First-principles data

formula  symmetry  method  result  lab value
monoclinic Nb8AuSe20  C2/m  HSE06  calculated band gap Eg 0.0 eV  -
TiPt2Zn  Pmmn  r2SCAN  avg. Bader charge (Ti) 1.62 e; avg. Bader charge (Pt) -1.02 e; avg. Bader charge (Zn) 0.43 e  -
Mg2Ga  P-62c  r2SCAN  cell volume per atom 20 Å³ per atom  volume 20.15 Å³/atom (diffraction)
Ba2Pt4AuAs3  P-4m2  r2SCAN  absorption cross section per unit volume of a small sphere in water from 400 to 700 nm 20 μm²/μm³; absorption cross section per unit volume of a small sphere in water from 700 to 1350 nm 8.3 μm²/μm³  -